First-principles data

crystal  space group  case  measured  functional  remark  result
sulphur  Cmcm, orthorhombic  -  -  HSE06+D3  -  calculated minimum direct band gap 2.056 eV; optical transition energy (median) 4.549 eV
C6H16Al2Cl4N2  P-1, triclinic  uniaxial strain ε = -0.5% along [010]  -  r²SCAN  -  calculated minimum direct band gap 6.327 eV
Lu2OS2  P21/c, monoclinic  -  -  GGA-PBEsol  -  calculated minimum direct band gap 2.623 eV
SrSi2-type barium silicide  -  under an applied pressure of 4.5 GPa  BaSi2 (Pnma): smallest direct gap = 1.39 eV (film, 500 nm, 295 K, direct absorption edge from photocurrent spectrum)  HSE03  -  calculated minimum direct band gap 0.212 eV
C8H6Br4  P-1, triclinic  under an applied pressure of 8 GPa  -  LDA  -  calculated minimum direct band gap 2.728 eV
K2CdSnCl6  R3  -  -  HSE06  -  calculated minimum direct band gap 3.708 eV; mh* (harmonic average over directions) 0.914 mₑ
AsCl3  R-3  at 8 GPa  -  TASK  -  calculated minimum direct band gap 4.291 eV
silver indium diselenide  P42/m, tetragonal  uniaxial strain ε = -1% along [100]  unstrained AgInSe2 (I-42d): band gap = 1.23 eV (approximate value)  DD-r2SCANH  -  calculated minimum direct band gap 4.313 eV
GeBiSbTe4  P21/m, monoclinic  -  GeBiSbTe4 (trigonal, R-3m): band gap = 0.2 eV  HSE06  -  calculated minimum direct band gap 0.862 eV
C3H3BrN2O3  P21/m, monoclinic  -  -  HSE12+SOC  -  calculated minimum direct band gap 4.548 eV; mh* (harmonic average over directions) 2.541 mₑ
C20H24N4O10  P-1, triclinic  under an applied pressure of 1.5 GPa  -  rVV10  doubtful: the cell isn't fully relaxed  calculated minimum direct band gap 1.647 eV
CO2  Pnma  started as Pna21  -  HSE06+D3  -  calculated minimum direct band gap 8.443 eV; relative energy vs. the Pnma polymorph 0.05 meV/atom